Simulation summary

With optPBE-vdW, we obtain for a neutral vacant Hf site (Va_Hf) in VHfNbC3 (P3m1) (supercell size: 24 atoms, reference: pure elements) (remark: doubtful: it includes the strain energy of another functional's geometry) a ΔE_f of 6.32 eV.
With HSE, we obtain for Cs2PdTeSe (Pmc2_1) a computed energy band gap of 1.92 eV.
Calculations on Ag2ZnIn(100) surface (I4/mmm) (slab thickness = 6.2 Å) with LDA (remark: doubtful: it includes the strain energy of another functional's geometry) yield a specific surface energy of 1.06 J m⁻².
With GGA-PBEsol, we obtain for La5AuSn2 (Pbam) a D(E) averaged from about 0.4 eV below to about 0.4 eV above E_F of 1.035 states/eV per atom.
Calculations on TaCo2Ni (R-3m) with HSE yield a computed energy band gap of 0.00 eV.
With GGA-PBEsol, we obtain for Sn incorporated on the Al sublattice (Sn_Al) in Mo5RuAgAl (Pmm2) (substitution level 1/4) a ΔE_sub of 1.06 eV.
Calculations on TiCoSn (P6_3/mmc) with r2SCAN-L yield a computed energy band gap of 0.00 eV.
Calculations on the (111) surface of Pd6BBi2 (Fm-3m) (14.5 Å film) with vdW-DF (remark: doubtful) yield a D(E) averaged from about 0.2 eV below to about 0.2 eV above E_F of 0.492 states/eV per atom.
With r²SCAN, we obtain for TlInF3 (C2/m) an average volume per atom of 18.5 Å³ per atom.
With GGA-PBEsol, we obtain for La4CoCl5(010) surface (C2/m) (slab thickness = 8.7 Å) an electron affinity χ of 2.29 eV.
With PET-OMat-S (machine-learned potential), we obtain for a neutral vacant Sn site (Va_Sn) in Ni3InSn2 (P6/mmm) (supercell size: 36 atoms, reference: pure elements) a ΔE_f of 1.94 eV.
Calculations on Ba4Na4Se3SF4 (I4mm) with HSE yield an average volume per atom of 23.9 Å³ per atom.
With r²SCAN, we obtain for Ruddlesden-Popper Ba2SnO4 (I4/mmm) an average volume per atom of 16.5 Å³ per atom. When it is measured, the volume is 16.17 Å³/atom (diffraction).
With GGA-PBEsol, we obtain for Sc4CSn2(001) surface (I4/mmm) (slab thickness = 7.4 Å) a specific surface energy of 0.70 J m⁻².
Calculations on the (010) surface of Mg2Y3Au3In (Amm2) (13.0 Å film) with r²SCAN yield a mean nearest-neighbour distance of 2.854 angstrom, a z_max − z_min of the slab's atomic positions of 11.56 angstrom and a minimum interatomic distance of 2.732 angstrom.
Calculations on VW2Cr3(101) surface (P4/mmm) (slab thickness = 11.2 Å) with OFR2 yield a D(E) averaged from about 0.2 eV below to about 0.2 eV above E_F of 0.796 states/eV per atom.